{"formula": "P2AsSe2", "sg": "C2/m, monoclinic", "xc": "r2SCAN meta-GGA", "remark": "doubtful: the gap is so narrow that the bands may be crossed or inverted", "calculated smallest direct gap [eV]": 0.455}
{"formula": "KO3Br", "sg": "P21/m, monoclinic", "case": "in the KO3Cl lattice", "xc": "HSE06@PBE", "calculated smallest direct gap [eV]": 5.748}
{"formula": "Sr5CaO6", "sg": "C2/m", "xc": "rigid-ion Morse (force field)", "incompressibility [GPa]": 81}
{"formula": "antimony(III) telluride", "sg": "R-3c, rhombohedral", "case": "uniaxial strain ε = -1% along [1-100]", "xc": "HSE06 hybrid DFT", "volume per atom [Å^3/atom]": 40, "experiment": "unstrained Sb2Te3 (R-3m): volume 31.24 Å³/atom (diffraction)"}
{"formula": "PbSiC2", "sg": "Pmm2, orthorhombic", "case": "at p = 0.5 GPa", "xc": "r2SCAN+rVV10", "longest center-to-vertex distance in the Pb coordination polyhedron [Å]": 2.669, "relative volume change [%]": -1.079}
{"formula": "Cu2HgGeSe2Te2", "sg": "Amm2, orthorhombic", "case": "uniaxial strain ε = +1.2% along [100]", "xc": "DFT (PBEsol)", "volume per atom [Å^3/atom]": 25}
{"formula": "Nb4W2CoPt", "sg": "R-3m, rhombohedral", "xc": "MACE-MPA-0 (machine-learned potential)", "remark": "without LO-TO splitting", "highest optical phonon frequency at Γ [cm⁻¹]": 210}
{"formula": "Mg3ZnCd2S4Se2", "sg": "P1, triclinic", "xc": "PET-OMAD-S (machine-learned potential)", "volume per atom [Å^3/atom]": 24}
{"formula": "ordered Ge0.875Sn0.125", "sg": "P-43m, cubic", "xc": "DFT (PBEsol)", "volume per atom [Å^3/atom]": 24}
{"formula": "Cu10AlCo", "sg": "P-62m, hexagonal", "xc": "r2SCAN meta-GGA", "volume per atom [Å^3/atom]": 12}
{"formula": "FeB-type manganese monoboride", "xc": "r2SCAN meta-GGA", "magnetic moment [Bohr magnetons per atom]": 1.0, "experiment": "saturation moment per atom 0.96 μB (extrapolated to 0 K)"}
{"formula": "BClBrI", "sg": "P21/m, monoclinic", "case": "biaxially strained by -1% in the (010) plane", "xc": "PET-MAD-S 1.6+D3(BJ) (machine-learned potential)", "volume per atom [Å^3/atom]": 31}